According to GGA-PBEsol, VAu3 in Pm-3m has a largest spin moment on one atom of 2.481 μB.
At the r²SCAN level, NiNb2O6 in P42/mnm shows a largest spin moment on one atom of 1.673 μB.
According to r²SCAN, MnFe4Pt3 in Pm (+2% isotropic strain within the (001) plane) (remark: doubtful: the cells may differ in a second way, such as a distortion that only some of them made, so their differences needn't come from the stated change) has a largest spin moment on one atom of 3.869 μB, an energy relative to the unstrained cell of 9.489 meV/atom and a mean in-plane stress, positive in tension of 4.766 GPa.
According to HSE06+D3(BJ), VI3 in C2/m has a largest spin moment on one atom of 2.058 μB.
At the r²SCAN level, post-perovskite Mn2O3 shows a largest spin moment on one atom of 4.405 μB. Measurements on Mn2O3 (Pbca) find an ordered moment of 3.3 μB (for Mn, 2 K, neutron powder diffraction).
At the B1WC level, Rb3CrH6 in Fm-3m shows a largest spin moment on one atom of 2.946 μB.
According to r2SCAN+rVV10, C20H14MnO10 in P-1 has a largest spin moment on one atom of 4.338 μB.
According to SCAN+rVV10, CrHfF6 in I4/mmm (spins alternating (101) planes) has a largest spin moment on one atom of 3.753 μB.
According to HLE16, Tl2FeSe2 in Ibam (remark: not the ground state) has a largest spin moment on one atom of 3.330 μB.
At the HSE level, CuAlF6 in P-3 (-1.6% isotropic strain within the (0001) plane) (remark: doubtful) shows a largest spin moment on one atom of 1.233 μB.
At the PBEsol+SOC level, NpNi2Si2 in I4/mmm (+0.75% biaxial strain in the (110) plane) shows a largest spin moment on one atom of 3.000 μB and a largest orbital moment on one atom, in size of 3.178 μB.
At the r²SCAN level, HfMnIrGe in F-43m (on the lattice of TiMnIrGe) shows a largest spin moment on one atom of 0.000 μB, a Poisson's ratio (Hill average) of 0.325, a longitudinal speed of sound in a polycrystal of 5.709 km/s, a transverse speed of sound in a polycrystal of 2.906 km/s and an elastic Debye temperature of 409.3 K.
According to HSE, KVSe2O8 in C2/m (same cell size and shape as KVS2O8) has a largest spin moment on one atom of 1.841 μB.
According to r2SCAN+rVV10, thortveitite-type Mn2V2O7 (-1.6% isotropic strain within the (001) plane) has a largest spin moment on one atom of 4.083 μB. When unstrained Mn2V2O7 (alpha, triclinic, P-1) is measured, the ordered moment is 5.19 μB (single crystal, for Mn, 4 K, single-crystal neutron diffraction refinement).
According to LDA+U, Mn3FeSn2F12 in C2 has a largest spin moment on one atom of 4.654 μB.
According to HSE, MnAg3Se4 in I-42m (magnetic moments reversed on every other (110) plane) has a largest spin moment on one atom of 3.456 μB.
At the CAM-B3LYP level, Rb2LiHoF6 in Fm-3m shows a largest spin moment on one atom of 3.927 μB.
At the LDA level, 1T-Li2NiO2 (parallel spin alignment) shows a largest spin moment on one atom of 1.466 μB.
At the HSE level, FeAg2ZnO4 in P2/m (parallel spin alignment) shows a largest spin moment on one atom of 2.038 μB.
At the rSCAN level, BiFeO3 in R3m shows a largest spin moment on one atom of 4.146 μB. In the lab, BiFeO3 (R3c) shows an ordered moment of 3.8 μB (for Fe, approximate).
According to r²SCAN, Cs2NiF5 in P4/mmm has a largest spin moment on one atom of 0.837 μB.
At the LDA level, Cu2MnSiS3Se in Cm (under 5 GPa pressure) shows a largest spin moment on one atom of 4.044 μB.
According to GGA-PBEsol, BaLaNiPO6 in Cm has a largest spin moment on one atom of 1.563 μB.
At the GGA-PBEsol level, KMn3O6 in C2/m shows a largest spin moment on one atom of 2.515 μB.